compound; symmetry; case; method; theoretical smallest valence-to-conduction band gap at the same k-point [eV]; observed
Li3Ti3Ir3SnSi2; Imm2; +1.5% biaxial strain in the (100) plane; DSH; 1.771; -
BiGa2Ir4Nb4Sb; I-4; -; r2SCAN+rVV10; 0.618; -
PbThK2SeS3; Pm; -; SG4; 2.037; -
SrLiAs; P4/nmm; -; DFT (r2SCAN); 1.226; -
BaZrO3; I4/mcm; +3% biaxial strain in the (001) plane; hybrid DFT (HSE06); 4.520; unstrained BaZrO3 (cubic perovskite, Pm-3m): smallest direct gap 4.86 eV (UV-visible transmittance)
AgNaF2; P63/mmc; -; DD-RSH-CAM; 7.038; -
TiCu4Te4; I-42m; +0.75% uniaxial strain along [110]; BLYP; 1.171; -
SiC2N4; Pn-3m; -; hybrid DFT (HSE06); 5.568; -